As measured, bulk InSb (sphalerite, F-43m) has a band gap of 0.18 eV (at Γ). According to rev-vdW-DF2, the (110) surface of zinc-blende InSb (space group F-43m) (9.2 Å film) has a theoretical band gap of 0.65 eV.
According to DFT (PBE), the (11-20) surface plane of PdNi (space group R-3m, no. 166) (5.4 Å thick) has a net magnetic moment of 0.57 μB/atom.
At the DFT (PBEsol) level, a substitutional platinum impurity at the copper site (Pt<sub>Cu</sub>) in CuAu<sub>3</sub> (space group Cmmm, no. 65) (dopant: Pt, 12.5%) shows a lattice constant a of 5.713 Å, a lattice constant b of 11.37 Å, a lattice constant c of 3.960 Å, a mean distance from the doped site to its 12 nearest neighbours of 2.844 Å and a change in volume per atom of 0.604 %.
At the DFT-LDA level, the (100) surface plane of Ga<sub>3</sub>Ru (space group P4<sub>2</sub>/mnm, no. 136) (16.0 Å thick) shows a surface energy of 2.20 J/m2.
According to GLLB-SC, Cd<sub>3</sub>F<sub>2</sub>Br<sub>4</sub> (space group I4/mmm, no. 139) (remark: doubtful) has a hole mass (harmonic mean over directions) of 1.700 m_e.
At the BLYP level, a neutral Ga vacancy in SrGa2 (space group P6/mmm) (24-atom cell) shows a density of states within about 0.4 eV of the Fermi level of 0.469 states/eV per atom.
According to rVV10, a neutral Ar interstitial in lautite (CuAsS) (space group Pnma) (24-atom cell) has a density of states within about 0.4 eV of the Fermi level of 0.146 states/eV per atom.
According to rigid-ion Morse (force field), ZnZrO3 (space group R3c) has a volume of 11.5 Å³/atom.
In the lab, CuO (tenorite, C2/c) shows a work function of 5.3 eV. According to rev-vdW-DF2, the (101) surface plane of CuO (cupric oxide) (space group P4<sub>2</sub>/mmc, no. 131) (10.2 Å thick) has a work function of 5.65 eV.
At the DFT (PBE) level, a neutral vacant niobium site (Va<sub>Nb</sub>) in Co<sub>2</sub>Nb (space group Fd-3m, no. 227) (supercell size: 24 atoms) shows a density of states within about 0.4 eV of the Fermi level of 1.418 states/eV per atom, a spin polarisation near the Fermi level of -0.39 %, a net spin moment of the cell of 0.144 μB and a largest spin moment on one atom of 0.020 μB.
When LaOF (R-3m) is measured, the formation enthalpy is -1211 kJ/mol (powder, 298 K, oxide melt drop solution calorimetry). At the DFT (PBEsol) level, LaOF (space group F-43m) (remark: doubtful: it includes the strain energy of another functional's geometry) shows a formation energy of -3.85 eV/atom.
At the DFT (r2SCAN) level, a substitutional chlorine impurity at the oxygen site (Cl<sub>O</sub>) in HT-lithium cobalt oxide (1 of 14 replaced) shows a net spin moment of the cell of 1 μB and a largest spin moment on one atom of 0.397 μB.
According to DFT-LDA, a sheet of In4TeSeS2 (space group Cm) (2 layers) has a mean electron effective mass of 0.16 m_e.
According to DFT (PBEsol), the (110) surface plane of B1 lithium chloride (10.7 Å thick) has an electron affinity of 1.52 eV.
At the DFT (r2SCAN) level, the (100) surface plane of Fe<sub>6</sub>Mn (space group C2/m, no. 12) (10.1 Å thick) (remark: doubtful) shows a work function of 4.39 eV.
At the hybrid DFT (HSE06) level, ordered WS<sub>0.5</sub>Se<sub>1.5</sub> (space group P3m1, no. 156) shows a theoretical widest gap near the Fermi level of 1.358 eV and a theoretical gap between filled and empty levels of 1.358 eV.